DFT results

At the DFT (LDA) level, α-La2S3 (+1% (001) biaxial strain) shows a volume per atom of 23.8 Å^3/atom. Experimentally, unstrained La2S3 (Pnma) has a volume of 25.78 Å³/atom (diffraction).

According to PET-OMat-S (machine-learned potential), In2AlAsSb2 (F222) (+3% biaxial strain in the (001) plane) has a volume per atom of 26.1 Å^3/atom.